First-principles data

| compound | symmetry | case | measured | theory | remark | result |
|---|---|---|---|---|---|---|
| CdS | P63mc | on the lattice of CdSe | unstrained CdS (wurtzite, P63mc): bulk modulus 62.7 GPa | AM05 | - | bulk modulus 28 GPa |
| ordered Hf0.25Zr0.75O2 | C222 | +1.5% biaxial strain in the (100) plane | - | PBE | doubtful | harmonic average of the effective mass of holes over crystal directions 2.165 m0 |
| Sn2GeSiO8 | Cmm2 | +1% biaxial strain in the (001) plane | - | rigid-ion Morse (force field) | - | strain-induced change in total energy 2.916 meV per atom; average in-plane normal stress (+ tensile, − compressive) 4.412 GPa |
| Cd2SeTe | R-3m | - | - | PBE | - | formation energy per atom -0.36 eV/atom |
| ordered Mg0.5Zn0.5O | P4/mmm | +3% biaxial strain in the (001) plane, other dimensions held | - | LDA+U | without LO-TO splitting | highest Γ-point phonon frequency 507 cm⁻¹ |
| TiSiO4 (titanium orthosilicate) | Cmmm | - | - | GW (G0W0 from LDA) | - | computed direct band gap 2.785 eV |
| PdPtSn8 | C222 | +3% uniaxial strain along [100] | - | PET-MAD-S 1.6 (machine-learned potential) | - | volume per atom 24.4 A^3/atom |
| Ti2NbN3 | Immm | +1.5% uniaxial strain along [100], other dimensions held | - | PBE | - | average nearest-neighbor distance ⟨d_NN⟩ 2.141 Å; minimum distance from Ti to its nearest neighbors 2.134 Å; maximum distance from Ti to its first-shell neighbors 2.165 Å |
| FeSi-type ruthenium monosilicide | - | at 6 GPa | - | PBE | - | lowest zone-center optical phonon frequency (negative if imaginary) 162.4 cm⁻¹ |
| NiZnInBi | P3m1 | +1.5% biaxial strain in the (0001) plane | - | PET-MAD-S 1.6 (machine-learned potential) | - | strain-induced change in total energy 3.555 meV per atom; average in-plane normal stress (+ tensile, − compressive) 1.818 GPa |
| ScGaAl2N4 | Pm | +2.25% uniaxial strain along [010], other dimensions held | - | HSE06 | - | computed direct band gap 4.283 eV |
| Mo2ReS6 | P3m1 | at 1 GPa | - | PBE+D3(BJ) | - | a 3.142 Å; unit cell dimension c 17.67 Å; density ρ 6.272 g/cm^3; average nearest-neighbor distance ⟨d_NN⟩ 2.395 Å; minimum distance from Re to its nearest neighbors 2.387 Å; maximum distance from Re to its first-shell neighbors 2.401 Å |
| cubic antiperovskite Na3OI | - | -1.2% biaxial strain in the (001) plane | - | HSE06@PBE | - | computed direct band gap 3.543 eV |
| pyrite-type palladium diarsenide | - | - | density 7.93 g/cm³ (pyrite, single crystal, calculated from the measured unit cell), a = 5.97 Å (C2 (pyrite type)) | PBE | - | density ρ 7.584 g/cm^3; average nearest-neighbor distance ⟨d_NN⟩ 2.484 Å; a 6.077 Å; mean bond length between the Pd site and its 6 nearest neighbours 2.536 Å |
| bcc Fe | Im-3m | - | C12 140 GPa (α, 298 K), C44 117 GPa (bcc), ordered moment 2.2 μB (for Fe, neutron scattering), Poisson's ratio 0.29 (polycrystal, 295 K), longitudinal speed of sound 5.85 km/s (polycrystal, 293 K), transverse speed of sound 3240 m/s (293 K) | PBEsol | - | elastic constant C12 172.7 GPa; elastic constant C44 122.0 GPa; maximum site-projected spin moment 2.226 μ_B; isotropic Poisson ratio (VRH) 0.304; longitudinal sound speed in the polycrystalline material 6.462 km s⁻¹; transverse wave speed c_T in a polycrystalline solid 3.426 km s⁻¹ |
| ZnSnAsSb | R3m | -1% uniaxial strain along [1-100] | - | PBEsol | - | volume per atom 27.6 A^3/atom |
| SnPtS4 | P3m1 | -2.4% uniaxial strain along [11-20] | - | PBE+D3(BJ) | - | a 3.601 Å; unit cell dimension c 11.02 Å; density ρ 6.021 g/cm^3; average nearest-neighbor distance ⟨d_NN⟩ 2.468 Å; minimum distance from S to its nearest neighbors 2.386 Å; maximum distance from S to its first-shell neighbors 2.575 Å |
| Cs2MoLiF6 | Fm-3m | - | - | HSE06 | - | net magnetization 0.30 Bohr magnetons per atom |
| Hf3Ti2Ga3 | P63/mcm | +1.6% biaxial strain in the (0001) plane, other dimensions held | - | r2SCAN | - | net magnetization 0.21 Bohr magnetons per atom |
| Si2GeSn | Pmma | -0.8% uniaxial strain along [100] | - | PBE | - | volume per atom 24.7 A^3/atom |
| NaMoO2 | R-3m | - | - | PBEsol | - | density of states N(E) averaged over approximately E_F ± 0.2 eV 0.270 states/eV per atom; Fermi velocity averaged over the Fermi surface 6.460 10⁵ m/s |
| LaRu3SiSb | P-6m2 | +0.8% uniaxial strain along [1-100] | - | PET-OMAD-S (machine-learned potential) | - | strain-induced change in total energy 0.590 meV per atom; tension-positive uniaxial stress 1.239 GPa |
| B2NP | Cm | +1.2% uniaxial strain along [001] | - | r2SCAN+rVV10 | - | strain-induced change in total energy 1.856 meV per atom; tension-positive uniaxial stress 5.329 GPa |
| Al4SnSiO10 | Amm2 | - | - | PBE+D3(BJ) | doubtful: it includes the strain energy of another functional's geometry | formation energy per atom -2.64 eV/atom |
| WSi2 (tungsten silicide) | Fm-3m | - | - | PBEsol | doubtful: it includes the strain energy of another functional's geometry | relative energy E_rel (reference: P6422 structure) 853.6 meV per atom |
| CsSnI2Br | Imma | C2/m order | - | PBEsol | - | formation energy per atom -1.20 eV/atom |
| ordered In0.75Ga0.25Se | P3m1 | -1% uniaxial strain along [1-100] | - | PBE+D3(BJ) | - | computed direct band gap 0.379 eV |
| PbPS3 | P2_1/c | - | - | PBEsol | - | mean first-shell distance at the S site 2.030 Å |
| rock salt silver(I) chloride | - | +1.5% biaxial strain in the (110) plane | - | vdW-DF | - | strain-induced change in total energy 1.058 meV per atom; average in-plane normal stress (+ tensile, − compressive) 0.465 GPa |
| ordered GeS0.5Se0.5 | - | 2D sheet, +1.2% biaxial strain in its plane | - | LDA | - | CBM depth below vacuum 3.54 eV |
| Ca2P | R-3m | - | - | LDA | - | ab-plane ρ × λ 29.27 10⁻¹⁶ Ω m²; ρ_0λ along c 42.24 10⁻¹⁶ Ω m² |
| YCu2Lu | Fm-3m | - | - | PBE | - | volume per atom 20.4 A^3/atom |